Simulation summary

| Compound | Symmetry | System | Method | Remark | Result | expt. |
|---|---|---|---|---|---|---|
| NbIr2 | P6/mmm, no. 191 | - | PBEsol | - | minimum optical phonon frequency ω_min at the Γ point (imaginary modes negative) 126.5 cm^-1 | - |
| ZnSiP2 | Pna2_1, no. 33 | - | TASK | - | absorption edge at α = 10 μm⁻¹ 3.441 eV; 589 nm reflectivity 26.17 %; real part of the complex refractive index at 589 nm 3.095; absorption index k at 589 nm 0.000; real part of the complex refractive index at 193 nm 2.222; absorption index k at 193 nm 2.621 | ZnSiP2 (I-42d): refractive index = 3.31 (at 600 nm, in the basal plane, 300 K) |
| Ba3SiO | Pm-3m, no. 221 | - | r²SCAN | - | enthalpy of formation -1.38 eV atom⁻¹ | - |
| NiIr5 | Cmmm | - | PBEsol | - | average volume per atom 13.6 A^3/atom | - |
| LiVPtZn | F-43m, no. 216 | - | TM | - | enthalpy of formation -0.33 eV atom⁻¹ | - |
| Cu3Au-type Pt3Sn | - | uniaxial strain ∥ [111]: -2% | r2SCAN-L | - | average volume per atom 16.6 A^3/atom | unstrained Pt3Sn (Pm-3m): volume = 16.00 Å³/atom (diffraction) |
| Mg2HfSbO6 | R3, no. 146 | - | r2SCAN+rVV10 | doubtful: the average over energy may be far from the value at the Fermi level itself, and can even change the other way | density of states within about 0.2 eV of the Fermi energy 0.426 states/eV per atom | - |
| RuCo2NiSi2 | P3m1, no. 156 | - | PBEsol | - | minimum optical phonon frequency ω_min at the Γ point (imaginary modes negative) 155.7 cm^-1 | - |
| HfTi2S4Se2 | P-3m1 | - | HSE06+D3(BJ) | - | calculated Eg (direct) 0.832 eV | - |
| RuRhNiAg | Cmm2 | - | PBEsol | - | average volume per atom 13.7 A^3/atom | - |
| SiGe | P-6m2 | -1.5% biaxial strain in the (10-10) plane | GFN1-xTB (tight binding) | - | minimum optical phonon frequency ω_min at the Γ point (imaginary modes negative) 46.82 cm^-1 | - |
| cubic BaTiO3 | Pm-3m | - | OFR2 | - | average volume per atom 12.6 A^3/atom | volume = 13.14 Å³/atom (298 K, diffraction) |